Computed values

A (100) slab of magnesium mercury telluride MgHg2Te3 (I-4m2, No. 119) (4.6 Å film) was studied in DFT (PBEsol), where its theoretical band gap equals 1.5 eV.
A (10-10) slab of cesium zirconium fluoride Cs2ZrF6 (P-3m1, No. 164) (10.7 Å film) was studied in DFT-LDA, where its theoretical band gap equals 6.8 eV.
the lanthanum lutetium rhodium boride LaLuRh6B4 (P6/mmm, No. 191) was studied in WC, where its theoretical band gap equals 0.0 eV.
Within revPBE+D3(BJ), the barium magnesium indium silicide Ba2MgInSi2 (Pmm2, No. 25) is found to have a theoretical band gap of 0.0 eV.
Within DFT-LDA, the (111) surface of C (Fd-3m) (10.3 Å film, hydrogen-capped) is found to have a theoretical band gap of 2.8 eV. Experiment gives bulk C (diamond, Fd-3m) a band gap of 5.5 eV (bulk).
Within HSE06@PBE, a (100) slab of rubidium gold iodide RbAuI3 (C2/m, No. 12) (5.9 Å film) is found to have a theoretical band gap of 1.4 eV. Measurements on bulk RbAuI3 (distorted double perovskite, monoclinic, C2/m) find a band gap of 1.11 eV (powder absorption spectroscopy).
GaAlInSc2N5 (C2/m, No. 12) was studied in DFT (r2SCAN), where its theoretical band gap equals 1.4 eV.
Within revPBE, ZrSiC2 (P6_3mc, No. 186) is found to have a theoretical band gap of 0.9 eV.
A (111) slab of sodium telluride Na2Te (Fm-3m, No. 225) (8.4 Å film) was studied in DFT-LDA, where its theoretical band gap equals 2.4 eV.
Within DFT (PBE), a (010) slab of niobium tungsten molybdenum carbide NbWMoC3 (Amm2, No. 38) (7.4 Å film) is found to have a theoretical band gap of 0.0 eV.
Within RPBE, Al2AsP (Pmc21) is found to have a theoretical band gap of 1.7 eV.
Within rev-vdW-DF2, a free-standing 2D crystal of BN (P-6m2, No. 187) (4 layers) is found to have a theoretical band gap of 4.3 eV. Experiment gives BN (P-6m2) an optical gap of 5.83 eV (film, 1 layer, UV-vis absorption).